Computed values

Within DFT-r2SCAN, SrCaZnSn in F-43m is found to have a stiffness coefficient c11 of 68.4 GPa, a stiffness coefficient c12 of 18.4 GPa and a stiffness coefficient c44 of 28.9 GPa. C8H4Br6 in P21/c was studied in r2SCAN+rVV10, where its average volume per atom equals 16.6 Å³ per atom. When it is measured, the volume is 16.89 Å³/atom (100 K, diffraction). Within r2SCAN+rVV10, CaInSnBi in Pmmm is found to have a volume-normalized absorption cross section of a small nanosphere in water (400–700 nm) of 14 μm²/μm³ and a volume-normalized absorption cross section of a small nanosphere in water (700–1350 nm) of 2.6 μm²/μm³. Within r2SCAN+rVV10 shifted to the HSE06 gap, Fr2NaGaP2 in Ibam is found to have an index of refraction along a at a wavelength of 589 nm of 3.14, a refractive index along the b axis at 589 nm of 3.07 and a refractive index along the c axis at 589 nm of 3.31. LaCu2Zn3 in P6/mmm was studied in DFT-r2SCAN, where its imaginary part of the interband dielectric function at 3 eV equals 8.4 and its imaginary part of the interband dielectric function at 5 eV equals 8.3. Within r2SCAN+rVV10, C15H10N4O2 in P-1 is found to have an energy offset between the first and second valence bands of 0.08 eV. Within DFT-r2SCAN, Ti2CrIr in P4/mmm is found to have a 3d orbital population per Ti atom (occupied states) of 2.9, a DOS-weighted average of E − EF over occupied Ti 3d states of -2.23 eV, a 3d orbital population per Cr atom (occupied states) of 5.2, a DOS-weighted average of E − EF over occupied Cr 3d states of -1.61 eV, a 5d orbital population per Ir atom (occupied states) of 7.9 and a DOS-weighted average of E − EF over occupied Ir 5d states of -3.86 eV. aragonite-type NdBO3 was studied in DFT-HSE06 (remark: 4f levels left out), where its theoretical min. direct gap equals 6.38 eV.